Computed values

Compound, Space group, Case, Method, Computed band gap Eg [eV], measured
Ba2ZrHfO6, No. 123, -, HSE06, 4.71, -
Ga3AlB2P6, No. 8, -, r2SCAN, 1.16, -
rock-salt lead(II) selenide, No. 225, -, PBEsol, 0.17, band gap 0.27 eV (approximate)
Ta2Te3S, -, ultrathin sheet, HSE06, 0.00, -
α-SnO, P4/nmm, "sheet, 1 layer", optB86b-vdW, 3.06, "SnO (P4/nmm): optical gap 4.2 eV (nanostructure, 1 layer, electron energy-loss onset)"
ZnSe, P4/nmm, "sheet, 2 layers", LDA, 1.81, "bulk ZnSe (zincblende, F-43m): band gap 2.82 eV (direct)"
Au5CuSn6(10-10) surface, No. 164, 3.8 Å film, PBE, 0.00, -
Cd3WN4, No. 31, -, HSE06@PBE, 2.15, -
Co4C, No. 221, -, PBE, 0.00, -
In2AlSb3(11-20) surface, No. 156, 6.8 Å film, HSE06@PBE, 0.71, -
Pb5S4Se(0 1 0) surface, No. 71, 8.9 Å film, PBEsol, 0.80, -
Zr4Se4TeS3, -, ultrathin sheet, HSEsol, 0.92, -
rhombohedral indium(III) oxide(0001) surface, -, 4.8 Å film, PBEsol, 1.23, "bulk In2O3 (corundum (α), R-3c): optical gap 3.7 eV"
Ni8Mg3MnSn4, No. 221, -, PBE, 0.00, -
PbSiGe2, R3m, "(11-20) surface, 12.7 Å film", LDA, 0.00, -
SnSiO4(1 1 0) surface, No. 20, 15.3 Å film, PBEsol, 2.55, -
germania, -, "(001) slab, about 9 Å thick, with S for the outermost O", optB88-vdW, 1.45, -
GaAlN2(1 0 0) surface, No. 31, 6.3 Å film, HSE06@PBE, 3.60, -
rock-salt scandium bismuthide(0 0 1) surface, -, 14.9 Å film, PBE, 0.00, -
MgGeP2, I-42d, -, vdW-DF-cx, 1.46, "MgGeP2 (sphalerite, F-43m): band gap 2.0 eV"
Ga4Te3Se, No. 156, -, r2SCAN+D3(BJ), 0.76, -
K2S3, Cmc21, "(100) surface, 3.6 Å film", PBEsol, 1.90, -
I-copper tungsten sulfide, -, "ultrathin sheet, 4 layers", r2SCAN+D3(BJ), 1.70, "Cu2WS4 (I-42m): optical gap 2.1 eV (roughly, at an unstated temperature, by diffuse reflectance, on a powder)"
Mg5Zn2O7, No. 12, -, PBE, 2.75, -
Sn2S3Se, No. 11, -, r2SCAN, 1.13, -
strontium hydride(3 1 1) surface, No. 225, 10.6 Å film, PBEsol, 1.63, -
zirconium titanate, No. 47, -, PBE, 1.86, "ZrTiO4 (alloy, Pbcn): band gap 3.65 eV (diffuse reflectance at room temperature)"
In4GaSb5, No. 119, -, HSE06, 0.25, "Ga0.2In0.8Sb (alloy, F-43m): band gap 0.23 eV (polycrystal, 300 K, electrical and optical)"
In3AlGa2Se6, -, ultrathin sheet, revPBE+D3(BJ), 1.98, -
Ba3Al2Si2(1 0 0) surface, No. 71, 6.4 Å film, r2SCAN+rVV10, 0.00, -
ZrSSe, P-3m1, -, r2SCAN+rVV10, 0.00, "band gap 1.46 eV (single crystal, n-type, approximate)"
carbon(1 1 0) surface, No. 227, "13.8 Å film, hydrogen-capped", HSE06@PBE, 2.72, "bulk C (diamond, Fd-3m): band gap 5.48 eV (0 K)"